According to PBE, AuSbTe₂ [R3m] has a V/N of 28 A^3/atom.

At the GFN1-xTB (tight binding) level, the Al(Ge) defect in lonsdaleite Ge (3.12% Al doping, +2.4% biaxial strain in the (0001) plane) shows a computed energy gap between occupied and unoccupied states of 0.000 eV.

At the SevenNet-l3i5 (machine-learned potential) level, InGa₂Al₂Sb₅ [Cm] shows a V/N of 31 A^3/atom.

According to r²SCAN, the Hf(Ti) defect in TiAl₃ [C2/m] (substitution level 1/6) has a density of states N(E) averaged over approximately E_F ± 0.4 eV of 0.533 states/eV per atom.

At the PBEsol level, Co₅Pt [P2/m] shows a minimum interatomic distance of 2.422 Å.

According to PBE+D3(BJ), tetragonal BiOBr [P4/nmm] has a one-third of the trace of the high-frequency dielectric tensor of 6.722, a directionally averaged long-wavelength refractive index of 2.593 and a birefringence (n_e − n_o) of -0.382. Measurements on BiOBr (layered BiOBr, P4/nmm) find a refractive index of 2.2 (nanostructure, at 1550 nm, in the basal plane, spectral ellipsometry).

At the HSEsol level, a (010)-oriented surface of SnGe₂Se₃ [Cm] (thickness t = 8.0 Å) shows a computed energy gap of 1.3 eV.

At the PBE level, a (100)-oriented surface of tetragonal LaOCl [P4/nmm] (thickness t = 6.1 Å) shows an E_vac − E_CBM of 1.1 eV.

At the revPBE+D3(BJ) level, the (100) surface of InGa2Al2As5 [I-4m2] (6.1 Å film) (remark: doubtful: it includes the strain energy of another functional's geometry) shows an E_surf of 1.0 J/m².

At the SevenNet-l3i5 (machine-learned potential) level, Ag₄SeSO₈ [F222] shows an E_form of -0.7 eV/atom.

At the PBE+D3 level, the Pb(Ga) defect in In₃GaAlN₅ [R3m] (substitution level 1/4) (remark: doubtful: the moment doesn't fit the electron count, so bands are partly filled on this k-mesh) shows a total spin moment per cell of 0.556 Bohr magnetons and a largest atomic spin magnetic moment of 0.118 Bohr magnetons.

At the HSE06@PBE level, a sheet of WMoSe4 shows a computed energy gap of 2.0 eV.